C2H7N3S (P21/c): calculated and measured properties

Volume
- calculated, r²SCAN+rVV10: 8.93 Å³/atom
- experiment: 9.57 Å³/atom (298 K, diffraction)
- experiment: 9.58 Å³/atom (100 K, diffraction)
- experiment: 9.46 Å³/atom (200 K, diffraction)